Computed values

Q: What does r²SCAN+rVV10 give for Ra₂RuH₆ (space group #225)?
A: The computed minimum direct band gap is 2.30 eV.

Task: estimate the DFT code (LDA) result for NbN on twelve Al–N bilayers on −1.5%-strained GaN with In in plane 3 of the channel (remark: planes in order from the GaN).
Answer: smallest buckling of any nitride plane 0.56 Å

Q: What does HSE (33% exact exchange) defect energies in mass action give for Zn-doped GaAs (10^18.06 cm⁻³) grown at 800 °C with an anion share of 0.15?
A: The log10 hole carrier concentration (cm-3) is 17.98, the log10 of the solubility limit in cm⁻³ is 19.42 and the thermodynamic supersaturation is -0.590 eV.

Task: estimate the r²SCAN+rVV10 result for ThIF₃ (space group #62).
Answer: average volume per atom 18.6 Å³ per atom

Task: estimate the RPBE result for the (10-11) surface of ThNiCu (space group P-6m2).
Answer: E_a(NH₃(g) dissociative adsorption, RPBE) 0.22 eV, dissociation barrier of adsorbed NH₃ (RPBE) 0.77 eV, RPBE energy of the NH₃ dissociation transition state relative to the gas-phase molecule and clean surface 0.22 eV, RPBE E_ads(NH₃, molecular) -0.55 eV and RPBE dissociative adsorption energy of NH₃ (adjacent fragments) -0.88 eV

Task: estimate the DFT code (PBEsol) result for Si: silicon with 2 P added and 1 Si removed, structure 23f631.
Answer: total energy change from the initial state -0.08 eV

Q: What does HSE06 give for BeZr6Cl12 (space group R-3)?
A: The computed band gap E_g is 1.66 eV.

Task: estimate the r²SCAN+rVV10 result for tantalum carbosulfide (space group #160).
Answer: theoretical density 8.83 g/cm^3, energy of cohesion 6.94 eV per atom and N(E_F) 0.247 per eV per atom

Task: estimate the r²SCAN+rVV10 result for Li2GeF6 (space group P-31m).
Answer: average volume per atom 9.5 Å³ per atom
In experiments on Li2GeF6 (P321), the volume is 10.48 Å³/atom (diffraction).

Task: estimate the VASP (PBEsol) result for SnO, doped with 10^18.21 cm⁻³ Tl, grown at 550 °C with anion share 1.
Answer: log10 hole carrier concentration (cm-3) 19.35, compensating charge density (log10 of the value in cm⁻³) 12.49, log10 of the solubility limit in cm⁻³ 19.73 and thermodynamic supersaturation -0.323 eV

Q: What does HSE06+D3 give for defect chalcopyrite CdAl2S4 (space group I-4)?
A: The total magnetic moment per atom is 0.00 μ_B/atom.

Task: estimate the PBE result for the (001) facet of SrNi₂Ge₂ (space group #139) (nonmagnetic calculation).
Answer: specific surface energy 0.95 J m⁻²

Q: What does r²SCAN give for Rb₂Na₅O₂Cl₃ (space group #139)?
A: The theoretical density is 2.67 g/cm^3 and the energy of cohesion is 3.10 eV per atom.

Task: estimate the HSE06 result for NaB₂O₂N (space group #42).
Answer: computed minimum direct band gap 3.34 eV

Q: What does rev-vdW-DF2 give for bismuth tellurium iodide (space group #156)?
A: The average volume per atom is 38.3 Å³ per atom.

Task: estimate the VASP (PBE) result for VV⁰ in 3C-SiC with back Ge at (−2, +2, 0)% strain.
Answer: axial zero-field splitting (ZFS) constant D 1614 MHz and transverse ZFS E 107 MHz

Q: What does PBE give for Y₃Nb₂Si₃ (space group #193)?
A: The theoretical density is 5.48 g/cm^3, the energy above the convex hull of competing phases is 72 meV per atom, the energy of cohesion is 5.67 eV per atom and the N(E_F) is 0.63 per eV per atom.

Task: estimate the DFT code (r²SCAN) result for Si grown at 900 °C and doped with Ga to 10^19.85 cm⁻³ (remark: an upper limit).
Answer: compensating charge density (log10 of the value in cm⁻³) 12

Task: estimate the r²SCAN result for Na₂(NO₃)I (space group #13).
Answer: theoretical density 2.99 g/cm^3, energy above the convex hull of competing phases 29 meV per atom and energy of cohesion 3.50 eV per atom

Q: What does r²SCAN give for ZrIrGe (space group #62) (nonmagnetic calculation)?
A: The average volume per atom is 17.2 Å³ per atom.

Task: estimate the r²SCAN+rVV10 result for the (0001) facet of CaAuSb (space group #186).
Answer: specific surface energy 0.94 J m⁻²

Q: What does our DFT code (PBEsol) give for Ru: the Ru(0001) surface with 1 C and 1 O added, structure 673d98?
A: The total energy change from the initial state is -1.07 eV.

Q: What does r²SCAN+rVV10 give for the (001) facet of Hf₂Sb (space group #12)?
A: The work function is 3.83 eV.

Task: estimate the a learned potential, on a structure that the potential relaxed and DFT didn't result for PtSi₆P₄N₁₂ (space group #217).
Answer: MLIP-relaxed volume (no DFT relaxation) 11.03 Å³ per atom, energy of formation ΔE_f from a machine-learned interatomic potential at the geometry optimized with that potential rather than DFT -0.759 eV per atom and MLIP energy above competing phases (MLIP-relaxed structure, no DFT relaxation) 177 meV per atom